Task: estimate the PET-OMat-S+D3(BJ) (machine-learned potential) result for ordered SrS0.5Se0.5 (R-3m, #166).
Answer: mean lattice thermal conductivity at 300 K 7.651 W/(m K), lattice thermal conductivity across the c axis at 300 K 7.389 W/(m K), lattice thermal conductivity along the c axis at 300 K 8.175 W/(m K) and mean lattice thermal conductivity at 300 K with a single isotope of each element 7.819 W/(m K)

Q: What does PET-OMAD-S (machine-learned potential) give for germanium-I?
A: The mean lattice thermal conductivity at 300 K is 41.64 W/(m K) and the mean lattice thermal conductivity at 300 K with a single isotope of each element is 45.92 W/(m K).
Experimentally, Ge (Fd-3m) has a thermal conductivity of 58.6 W/(m K) (diamond cubic, 298 K).

Q: What does PBEsol give for BeCuP (R-3m, #166) (remark: doubtful: two programs disagree under PBEsol)?
A: The mean lattice thermal conductivity at 300 K is 5.504 W/(m K), the lattice thermal conductivity along the c axis at 300 K is 4.471 W/(m K) and the mean lattice thermal conductivity at 300 K with a single isotope of each element is 5.530 W/(m K).

Q: What does PBEsol give for β-HgS (F-43m) (remark: doubtful)?
A: The mean lattice thermal conductivity at 300 K is 1.717 W/(m K) and the mean lattice thermal conductivity at 300 K with a single isotope of each element is 1.723 W/(m K).

Task: estimate the PBEsol result for ordered Ga0.6Al0.4Sb (I-4m2, #119) (remark: doubtful).
Answer: mean lattice thermal conductivity at 300 K 28.34 W/(m K)

Q: What does PBEsol give for 2H β-CuCNS (remark: doubtful)?
A: The mean lattice thermal conductivity at 300 K is 4.237 W/(m K), the lattice thermal conductivity across the c axis at 300 K is 3.728 W/(m K) and the mean lattice thermal conductivity at 300 K with a single isotope of each element is 4.256 W/(m K).

Q: What does PET-OMat-S (machine-learned potential) give for zinc-blende SiGe (F-43m) (+1.5% uniaxial strain along [110])?
A: The mean lattice thermal conductivity at 300 K is 106.0 W/(m K) and the mean lattice thermal conductivity at 300 K with a single isotope of each element is 149.1 W/(m K).

Task: estimate the r2SCAN result for AlSc2Ga2N5 (R-3m, #166) (remark: doubtful).
Answer: mean lattice thermal conductivity at 300 K 7.611 W/(m K), lattice thermal conductivity along the c axis at 300 K 5.089 W/(m K) and mean lattice thermal conductivity at 300 K with a single isotope of each element 7.640 W/(m K)

Task: estimate the PET-OMAD-S (machine-learned potential) result for GeSi5 (Imm2) (at 2 GPa).
Answer: mean lattice thermal conductivity at 300 K 45.84 W/(m K) and mean lattice thermal conductivity at 300 K with a single isotope of each element 49.50 W/(m K)

Task: estimate the r2SCAN result for MgZn2O3 (I4/mmm) (at 1.5 GPa).
Answer: mean lattice thermal conductivity at 300 K 16.12 W/(m K), lattice thermal conductivity across the c axis at 300 K 17.70 W/(m K) and mean lattice thermal conductivity at 300 K with a single isotope of each element 16.39 W/(m K)

Task: estimate the PET-OMAD-S (machine-learned potential) result for CdCN2 (cadmium cyanamide) (R-3m, #166).
Answer: mean lattice thermal conductivity at 300 K 4.868 W/(m K), lattice thermal conductivity across the c axis at 300 K 4.665 W/(m K), lattice thermal conductivity along the c axis at 300 K 5.274 W/(m K) and mean lattice thermal conductivity at 300 K with a single isotope of each element 4.900 W/(m K)

Q: What does r2SCAN give for Li3VSe4 (P-43m)?
A: The mean lattice thermal conductivity at 300 K is 1.144 W/(m K) and the mean lattice thermal conductivity at 300 K with a single isotope of each element is 1.158 W/(m K).

Q: What does PET-OMat-S+D3(BJ) (machine-learned potential) give for rutile stannic oxide?
A: The mean lattice thermal conductivity at 300 K is 38.01 W/(m K), the lattice thermal conductivity across the c axis at 300 K is 31.30 W/(m K), the lattice thermal conductivity along the c axis at 300 K is 51.42 W/(m K) and the mean lattice thermal conductivity at 300 K with a single isotope of each element is 40.10 W/(m K).
Experimentally, SnO2 (P42/mnm) has a thermal conductivity of 0.295 W/(cm K) (ceramic, 338.2 K, 98 wt% SnO2, bulk density 6.5 g/cm3), a thermal conductivity of 55 W/(m K) (rutile, in the basal plane) and a thermal conductivity of 51.4 W/(m K) (tetragonal, single crystal, along c, 298 K, laser flash).

Task: estimate the PET-OMAD-S+D3(BJ) (machine-learned potential) result for SrMg2P2 (P-3m1, #164).
Answer: mean lattice thermal conductivity at 300 K 7.923 W/(m K), lattice thermal conductivity across the c axis at 300 K 8.357 W/(m K), lattice thermal conductivity along the c axis at 300 K 7.054 W/(m K) and mean lattice thermal conductivity at 300 K with a single isotope of each element 8.024 W/(m K)

Task: estimate the r2SCAN result for LiZrRhGe (F-43m, #216).
Answer: mean lattice thermal conductivity at 300 K 16.84 W/(m K) and mean lattice thermal conductivity at 300 K with a single isotope of each element 18.34 W/(m K)

Task: estimate the PBEsol result for AgAsSe (Pnma, #62) (remark: doubtful).
Answer: mean lattice thermal conductivity at 300 K 1.025 W/(m K) and mean lattice thermal conductivity at 300 K with a single isotope of each element 1.028 W/(m K)

Q: What does PET-OMAD-S+D3(BJ) (machine-learned potential) give for Zn3S2Se (P3m1, #156)?
A: The mean lattice thermal conductivity at 300 K is 18.50 W/(m K), the lattice thermal conductivity across the c axis at 300 K is 19.40 W/(m K), the lattice thermal conductivity along the c axis at 300 K is 16.68 W/(m K) and the mean lattice thermal conductivity at 300 K with a single isotope of each element is 19.54 W/(m K).

Task: estimate the PET-OMat-S (machine-learned potential) result for CoAs2 (cobalt diarsenide) (P21/c, #14) (+1% uniaxial strain parallel to [010]).
Answer: mean lattice thermal conductivity at 300 K 17.54 W/(m K) and mean lattice thermal conductivity at 300 K with a single isotope of each element 17.54 W/(m K)
Measurements on unstrained CoAs2 (P21/c) find a thermal conductivity of 11.7 W/(m K) (polycrystal, 300 K, total thermal conductivity).

Task: estimate the r2SCAN result for B3 aluminum antimonide.
Answer: mean lattice thermal conductivity at 300 K 62.30 W/(m K) and mean lattice thermal conductivity at 300 K with a single isotope of each element 65.97 W/(m K)
Experimentally, it has a thermal conductivity of 0.56 W/(cm K) (zincblende, polycrystal, 300 K, large grain).

Q: What does PBEsol give for AlInSb2 (P-4m2)?
A: The mean lattice thermal conductivity at 300 K is 13.35 W/(m K), the lattice thermal conductivity across the c axis at 300 K is 14.11 W/(m K), the lattice thermal conductivity along the c axis at 300 K is 11.84 W/(m K) and the mean lattice thermal conductivity at 300 K with a single isotope of each element is 13.43 W/(m K).

Task: estimate the r2SCAN result for Sr2AlVO6 (Fm-3m, #225) (remark: doubtful).
Answer: mean lattice thermal conductivity at 300 K 9.099 W/(m K) and mean lattice thermal conductivity at 300 K with a single isotope of each element 9.119 W/(m K)

Q: What does PET-OMAD-S+D3(BJ) (machine-learned potential) give for rock-salt NaCl?
A: The mean lattice thermal conductivity at 300 K is 7.280 W/(m K) and the mean lattice thermal conductivity at 300 K with a single isotope of each element is 7.415 W/(m K).
Experiment gives NaCl (Fm-3m) a thermal conductivity of 0.064 W/(cm K) (273 K, lattice part).

Task: estimate the PET-OMat-S (machine-learned potential) result for γ-magnesium orthosilicate.
Answer: mean lattice thermal conductivity at 300 K 28.55 W/(m K) and mean lattice thermal conductivity at 300 K with a single isotope of each element 29.36 W/(m K)
Measurements on Mg2SiO4 (forsterite, Pnma) find a thermal conductivity of 5.12 W/(m K) (average over directions).

Task: estimate the PET-OMAD-S (machine-learned potential) result for Sc2InN3 (C2/m, #12).
Answer: mean lattice thermal conductivity at 300 K 8.767 W/(m K) and mean lattice thermal conductivity at 300 K with a single isotope of each element 8.772 W/(m K)